Calculated properties

r²SCAN+rVV10 gives SrScF5 (space group Immm) a K0 of 68 GPa.
r2SCAN meta-GGA gives EuNi2Si2 (space group I4/mmm) a K0 of 113 GPa.
r2SCAN meta-GGA gives rhombohedral TaVC2 (space group R-3m) a K0 of 296 GPa.
DFT (PBE) gives tetragonal Li2(BF4)F (space group P-42m) a K0 of 19 GPa.
r2SCAN meta-GGA gives AlCrO3 (space group R-3) a K0 of 245 GPa.
r2SCAN meta-GGA gives hexagonal Eu2Ga3Ge (space group P-6m2) a K0 of 54 GPa.
Experiment gives CaSi2O5 (C2/c) a bulk modulus of 178.2 GPa (single crystal, single-crystal X-ray diffraction to 5.9 GPa). DFT (PBE) gives titanite-type CaSi2O5 (space group C2/c) a K0 of 161 GPa.
r2SCAN meta-GGA gives tetragonal Ag2TiIn (space group I4/mmm) a K0 of 103 GPa.
r2SCAN meta-GGA predicts that Ta2As (space group Pnma) has a K0 of 206 GPa.
r2SCAN meta-GGA gives rhombohedral RbPb2Lu4Te3 (space group R-3m) a K0 of 44 GPa.
r2SCAN meta-GGA gives cubic La3AlCl3 (space group Pm-3m) (no spin) a K0 of 45 GPa.
DFT (PBE) predicts that trigonal Ru4Os2Cu3 (space group P-3m1) has a K0 of 243 GPa.